Comparing methods with experiment: volume

C10H20CaN2O8S2 (P-1). Calculations give 9.01 Å³/atom with r²SCAN+rVV10. In the lab it is 9.52 Å³/atom (293 K, diffraction).

FeGa3 (P42/mnm). Calculations give 15.43 Å³/atom with PBE0, 16.12 Å³/atom with PBE, 14.92 Å³/atom with LDA, 15.46 Å³/atom with HSE06 and 15.57 Å³/atom with vdW-DF-cx. Experiment gives 16.12 Å³/atom (diffraction).

Li2VSiO5 (P4/nmm). Calculations give 9.94 Å³/atom with r²SCAN, 9.92 Å³/atom with PBEsol, 10.27 Å³/atom with PBE, 10.36 Å³/atom with PBE+U and 9.95 Å³/atom with HSE06. In the lab it is 9.98 Å³/atom (293 K, diffraction).

UBi2 (P4/nmm). Calculations give 30.35 Å³/atom with r²SCAN+rVV10 and 30.99 Å³/atom with r²SCAN. Experiment gives 29.33 Å³/atom (diffraction).

Rb2GeSe3 (C2/m). Calculations give 36.75 Å³/atom with PBE, 35.97 Å³/atom with HSE06, 33.67 Å³/atom with PBEsol, 36.83 Å³/atom with PET-OMat-S (machine-learned potential) and 34.93 Å³/atom with r²SCAN. Experiment gives 33.99 Å³/atom (diffraction).

SrVO2(PO4) (P21/c). Calculations give 12.69 Å³/atom with r²SCAN. Measurements give 12.65 Å³/atom (diffraction).

Eu2Cu(SO4)2(TeO3)2 (P-1). Calculations give 13.8 Å³/atom with r²SCAN+U and 13.76 Å³/atom with r²SCAN. In the lab it is 13.73 Å³/atom (298 K, diffraction).

HgCr2O4 (Fd-3m). Calculations give 11.75 Å³/atom with r²SCAN+U, 11.63 Å³/atom with HSE06, 11.5 Å³/atom with PBEsol, 12 Å³/atom with PBE and 11.63 Å³/atom with PBE0. In the lab it is 11.53 Å³/atom (293 K, diffraction).

Mn5Si3-type Zr5Si3 (P63/mcm). Calculations give 19.1 Å³/atom with rev-vdW-DF2, 19.66 Å³/atom with B3LYP, 19.33 Å³/atom with PBE, 19.07 Å³/atom with PBE0 and 18.39 Å³/atom with LDA. Measurements give 18.71 Å³/atom (diffraction).

K2Ni12As7 (P-6). Calculations give 14.05 Å³/atom with r²SCAN, 13.76 Å³/atom with PBEsol and 14.37 Å³/atom with PBE. Measurements give 13.72 Å³/atom (diffraction).

Ba2MgC6O6N6 (R-3). Calculations give 11.2 Å³/atom with PBEsol, 11.91 Å³/atom with SevenNet-l3i5 (machine-learned potential), 11.39 Å³/atom with r²SCAN, 11.94 Å³/atom with MACE-MPA-0 (machine-learned potential) and 11.54 Å³/atom with HSE06. Experiment gives 11.37 Å³/atom (153 K, diffraction).

Y4AlSiO8N (P21/c). Calculations give 13.84 Å³/atom with MACE-MPA-0 (machine-learned potential), 13.48 Å³/atom with r²SCAN, 13.32 Å³/atom with PBEsol and 13.43 Å³/atom with HSE06. Measurements give 13.43 Å³/atom (300 K, diffraction).

inverse spinel Fe3O4. Calculations give 9.54 Å³/atom with LDA, 10.63 Å³/atom with PBE0, 10.53 Å³/atom with PBE, 10.42 Å³/atom with optB88-vdW and 10.64 Å³/atom with HSE06. Measurements give 10.56 Å³/atom (diffraction), 10.56 Å³/atom (diffraction), 10.58 Å³/atom (293 K, diffraction) and 10.53 Å³/atom (8 K, diffraction).

FeSiP3O11 (R-3c). Calculations give 12.27 Å³/atom with r²SCAN+U. In the lab it is 12.10 Å³/atom (diffraction).

SnWO4 (Pnna). Calculations give 13.6 Å³/atom with PBEsol, 13.78 Å³/atom with r²SCAN, 14.44 Å³/atom with CHGNet 0.3.0 (machine-learned potential), 13.87 Å³/atom with HSE06 and 13.09 Å³/atom with LDA. Experiment gives 13.65 Å³/atom (diffraction).

ThTl (Pbcm). Calculations give 29.89 Å³/atom with r²SCAN. Measurements give 29.21 Å³/atom (diffraction).